DFT results

rocksalt cobalt(II) oxide was studied in rev-vdW-DF2 (remark: the same as without the splitting, since it is a metal in rev-vdW-DF2), where its top Γ-point phonon frequency ν$_{max}$ with the long-range dipole-dipole (LO-TO) correction equals 372 cm⁻¹. When it is measured, the zone-centre LO phonon is 546 cm⁻¹. Within r2SCAN meta-GGA, AsSeI (P2$_1$/c, No. 14) is found to have a calculated bandgap of 1.77 eV. Within r2SCAN+D4, ZrSeS (P3m1, No. 156) is found to have an average volume per atom of 24.6 Å³/atom. Within BLYP, Mg3Sb2 (P-3m1) is found to have an average volume per atom of 27.8 Å³/atom. In experiments on it, the volume is 26.18 Å³/atom (diffraction). Within PBE0, rock-salt SrS (Fm-3m) (on the r2SCAN+rVV10 structure) is found to have a calculated bandgap of 4.14 eV. As measured, it has a band gap of 4.1 eV. Within LAK, rutile-type osmium dioxide is found to have a local spin moment on Os of 0.91 μB. Within SCAN, B1 yttrium monosulfide is found to have an average volume per atom of 21.1 Å³/atom. Measurements on it find a volume of 20.65 Å³/atom (diffraction). L12 Pt$_3$Lu was studied in DFT-LDA, where its net magnetization equals 0.00 μB per atom. BiCuOSe (P4/nmm) (on the r2SCAN structure) was studied in r2SCANh, where its calculated bandgap equals 1.11 eV. Experiment gives BiCuOSe (P4/nmm) a band gap of 0.8 eV (ZrSiCuAs type, indirect). Ba3Zr2S7 (P42/mnm) was studied in r2SCAN+D3, where its ΔE$_f$ equals -2.22 eV per atom. Within r2SCAN0, CdNa$_2$Ge$_2$S$_6$ (Cc, No. 9) is found to have a cell length a of 7.341 Å, a b lattice parameter of 12.650 Å, a lattice parameter c of 11.613 Å and an angle between the a and c axes of 98.70 degrees. Within optB88-vdW, strontium bismuth niobate (SrBi$_2$Nb$_2$O$_9$) (Cmc2$_1$, No. 36) is found to have a ΔE$_f$ of -2.55 eV per atom. Within G0W0@HSE06, pyrochlore Ta$_2$Sn$_2$O$_7$ (at the r2SCAN geometry) is found to have a calculated lowest direct bandgap of 2.98 eV. Within r2SCAN meta-GGA, C15 Co$_2$Nb (Fd$\bar{3}$m, No. 227) is found to have a ΔE$_f$ of -0.07 eV per atom. In the lab, it shows a formation enthalpy of -13.7 kcal/mol (298 K). NiCeC$_2$ (Amm2, No. 38) was studied in revTPSS, where its average volume per atom equals 12.8 Å³/atom. Within rev-vdW-DF2, rocksalt europium telluride (Fm$\bar{3}$m, No. 225) is found to have a transverse optical phonon frequency at the Γ point of 119 cm⁻¹. Experiment gives it a zone-centre TO phonon of 102.3 cm⁻¹ (IR measurements). Within HSEsol, B1 calcium oxide is found to have a calculated lowest direct bandgap of 5.62 eV. Measurements on CaO (Fm-3m) find a smallest direct gap of 7.08 eV (assigned to Γ though others put the least direct gap at X, at an unstated temperature). TbPO4 (I41/amd) was studied in HSE06 hybrid DFT, where its average volume per atom equals 12.1 Å³/atom. Experiment gives it a volume of 12.18 Å³/atom (diffraction). Within r2SCAN+rVV10, AlNdGe (I4$_1$md, No. 109) is found to have an average volume per atom of 22.0 Å³/atom. Within r2SCAN meta-GGA, kesterite-type copper zinc germanium selenide is found to have a ΔE$_f$ of -0.44 eV per atom. Within PBE0, Reuss's bound, as under hydrostatic pressure, sphene (calcium titanium silicate) (C2/c, No. 15) is found to have a B$_0$ of 131 GPa. In experiments on it, the bulk modulus is 131.4 GPa (titanite structure, A2/a, isothermal, high-pressure phase, fit to data above 3.6 GPa, K' fixed at 4, high-pressure X-ray diffraction). Within SCAN, NaCl-type strontium oxide is found to have a B$_0$ of 99 GPa. When it is measured, the bulk modulus is 89 GPa. dichromium nitride (Cr$_2$N) (P$\bar{3}$1m, No. 162) was studied in vdW-DF-cx, where its net magnetization equals 0.00 μB per atom. t-tellurium was studied in HSE06 hybrid DFT, where its calculated bandgap equals 1.01 eV. Measurements on it find a band gap of 0.34 eV (300 K). A15 Zr3Au (Pm-3n) was studied in revPBE, where its average volume per atom equals 21.4 Å³/atom. As measured, it has a volume of 20.64 Å³/atom (diffraction). scheelite-type lead molybdate (at the r2SCAN geometry) was studied in PBE0, where its calculated bandgap equals 4.46 eV. Within HSEsol, normal spinel magnesium aluminate is found to have a T$_{Debye}$ of 858 K. Measurements on it find a Debye temperature of 879 K (from elastic constants, from Voigt-Reuss-Hill speeds of measured elastic constants). Within rVV10, Lu$_5$Ge$_3$ (P6$_3$/mcm, No. 193) is found to have a ΔE$_f$ of -0.71 eV per atom. When it is measured, the formation enthalpy is -744.8 kJ/mol (298.15 K). InTlP$_2$Se$_6$ (P$\bar{1}$, No. 2) was studied in r2SCANh, where its average volume per atom equals 28.2 Å³/atom. In experiments on it, the volume is 26.06 Å³/atom (175 K, diffraction). SrCd2Sb2 (P-3m1) was studied in r2SCAN, corrected for spin-orbit coupling, where its ΔE$_f$ equals -0.65 eV per atom. wurtzite CdS (P63mc) (on the r2SCAN+rVV10 structure) was studied in r2SCAN0, where its calculated bandgap equals 3.15 eV. In experiments on CdS (P63mc), the band gap is 2.42 eV (bulk). Within AM05, Bi$_2$Mg$_2$Ca (P$\bar{3}$m1, No. 164) is found to have a cell length a of 4.747 Å and a lattice parameter c of 7.602 Å. Measurements on it find a = 4.724, c = 7.651 Å (173 K, diffraction).